First-principles data

[r²SCAN+SOC] intermetallic YHf₂Rh₃ (P4/mmm): N(E) within ~0.2 eV of E_F = 0.733 states/eV per atom
[r2SCAN] CdMgSSe₂Zn (C2): average distance from S to its 4 nearest neighbors = 2.438 Å, average distance from Se to its 4 nearest neighbors = 2.567 Å
[vdW-DF-C09] intermetallic Pt₃Ni₂Cd (P4/mmm): N(E) within ~0.2 eV of E_F = 1.184 states/eV per atom, spin polarisation near the Fermi level = -35.12 %, largest atomic spin magnetic moment = 0.580 Bohr magnetons
[r2SCAN] intermetallic Ag₁₀PtAu (Fmmm), -1.5% (100) biaxial strain: unit-cell edge length a = 5.831 Å, cell length b = 8.159 Å, length of lattice vector c = 17.01 Å, ρ_calc = 12.07 g/cc, mean nearest-neighbour distance = 2.826 Å, minimum first-shell distance around Au = 2.849 Å
[r2SCAN] intermetallic Ta₃TiV₂Cu₂ (Pmm2): N(E) within ~0.4 eV of E_F = 0.938 states/eV per atom, spin polarisation near the Fermi level = 12.65 %, max. Γ phonon freq. (computed cell) = 343.1 1/cm, largest atomic spin magnetic moment = 0.726 Bohr magnetons, mixing enthalpy with respect to P42/mmc Ti₂VCu and P42/mmc Ta₂VCu = -14.25 meV per atom
[r2SCAN] LuNaPoTe (R3̄m), superlattice period 2 + 2: ΔH_f = -1.4 eV/atom
[r2SCAN] NiCuAl2 (P-6m2): ρ(300 K) = 8 micro-ohm cm
[HSE06] STe₇Zn₈ (P3m1): computed E_gap = 1.9 eV
[r2SCAN] lanthanum gold oxide (LaAuO₃) (Ama2): unit-cell edge length a = 5.704 Å, cell length b = 13.16 Å, length of lattice vector c = 4.036 Å, ρ_calc = 8.418 g/cc, mean nearest-neighbour distance = 2.080 Å, average distance from Au to its 4 nearest neighbors = 1.998 Å
[rVV10] Br₂PdSe₆ (P1̄): ΔH_f = -0.2 eV/atom
[r2SCAN] Cu2CdGeS4 (I-4), on the lattice of Cu2ZnGeS4: mean nearest-neighbour distance = 2.260 Å, ⟨d_NN⟩ (Cd site, 4-fold coordination) = 2.465 Å
[r2SCAN] intermetallic K₂CaCdBi₂ (P4̄m2): min. optical phonon freq. at Γ (imag. as negative) = 54.80 1/cm, mean phonon thermal conductivity κ_ph at a temperature of 300 K = 1.247 W/m-K, phonon thermal conductivity κ_ph in the plane normal to c at 300 K = 1.520 W/m-K, phonon thermal conductivity along the c-axis at 300 K = 0.699 W/m-K, Tr(κ_L)/3 at 300 K with zero isotopic mass variance = 1.252 W/m-K
[r2SCAN] LaCuSnS3 (Ama2): m_e* = 1.18 mₑ
[PET-OMAD-S (machine-learned potential)] As₂S₅SeSn₃ (P1): mean atomic volume = 25 A^3/atom
[LDA] cristobalite-type AlO₄P (I4̄): mean atomic volume = 15 A^3/atom; vs experiment: AlO4P (P3221): volume 12.88 Å³/atom (298 K, diffraction)
[MS0] intermetallic IrAu₂ (I4/mmm): mean atomic volume = 16 A^3/atom